First-principles data

BTe (Fmm2) / vdW-DF3-opt1 / atomic volume 21.1 A^3/atom
anosovite-type Ta3N5 / optB88-vdW / atomic volume 12.8 A^3/atom; vs expt.: volume = 12.82 Å³/atom (diffraction)
Zr6RuIn2 (P-62m) / HSE06 hybrid DFT / atomic volume 21.9 A^3/atom
Hg2SnSiAs4 (I-4) / SG4 / atomic volume 25.9 A^3/atom
AuCu5In2 (I4/mmm) / r2SCAN meta-GGA / atomic volume 14.7 A^3/atom
chalcopyrite CuGaSe2 (I-42d), +0.8% uniaxial strain along [100] / CHGNet 0.3.0+D3(BJ) (machine-learned potential) / atomic volume 21.6 A^3/atom; vs expt.: unstrained CuGaSe2 (I-42d): volume = 21.76 Å³/atom (293 K, diffraction)
CaAg2SiSe2S2 (C2) / r2SCAN meta-GGA / atomic volume 22.9 A^3/atom
CaY2Ag2Au (I4mm) / HSE06 hybrid DFT / atomic volume 24.4 A^3/atom
BaLaZn2Si2 (C2/m) / r2SCAN+SOC / atomic volume 24.6 A^3/atom
Pb4CdS3Se2 (I4mm), +2.25% biaxial strain in the (110) plane / r2SCAN meta-GGA / atomic volume 27.8 A^3/atom
TaAu (P4/nmm) / DFT-LDA / atomic volume 16.9 A^3/atom
SrMgAgSi2 (I-4m2) / HSE06 hybrid DFT / atomic volume 21.2 A^3/atom
Sc3PdNi2 (P4/mmm) / HSE06 hybrid DFT / atomic volume 16.4 A^3/atom
MgIn2ZrN4 (I-42m) / PET-OMat-S (machine-learned potential) / atomic volume 15.3 A^3/atom
Cu2Al2SeS3 (C2), uniaxial strain ∥ [010]: +1% / HSE06 hybrid DFT / atomic volume 19.5 A^3/atom
HgBr2 (P3m1) / r2SCAN+rVV10 / atomic volume 29.3 A^3/atom; vs expt.: HgBr2 (Cmc21): volume = 32.73 Å³/atom (diffraction)
InHfZn (I4mm) / DFT-LDA / atomic volume 18.2 A^3/atom
LuMoO4Br (P-1) / DFT (PBEsol) / atomic volume 17.0 A^3/atom
sphalerite-type CdTe / DFT-LDA / atomic volume 33.1 A^3/atom; vs expt.: volume = 34.01 Å³/atom (diffraction)
GaAl3AsSb3 (P3m1), uniaxial strain ∥ [0001]: +1.2% / optB88-vdW / atomic volume 29.4 A^3/atom
PtAl3 (Pm-3m) / DFT (PBEsol) / atomic volume 14.8 A^3/atom
chalcopyrite CdSiP2 / DFT (PBEsol) / atomic volume 20.9 A^3/atom
Co2FeAl (Fm-3m), +1.5% uniaxial strain along [111] / EAM (force field) / atomic volume 12.2 A^3/atom
β′-MoO3 / HISS (remark: doubtful) / atomic volume 13.8 A^3/atom; vs expt.: volume = 13.34 Å³/atom (diffraction)